Computed values

Crystal  Space group  System  Theory  Result  lab value
B3 zinc oxide  -  -  rigid-ion Morse (force field)  volume per atom 12 Å³/atom  ZnO (P63mc): volume = 11.90 Å³/atom (293 K, diffraction)
GaAlN2  Pmc2_1  -  PET-OMat-S (machine-learned potential)  volume per atom 11 Å³/atom  -
Cd3B2Sn3C2  P-6m2  +1.6% biaxial strain in the (0001) plane, other dimensions held  SevenNet-l3i5 (machine-learned potential)  E(ε) − E(0) 5.585 meV/atom; mean in-plane stress σ_∥ (positive = tensile) 2.985 GPa  -
Ca2MgPbGe2  P-4m2  biaxially strained by -1.2% in the (110) plane  MACE-MPA-0 (machine-learned potential)  E(ε) − E(0) 2.064 meV/atom; mean in-plane stress σ_∥ (positive = tensile) -1.002 GPa  -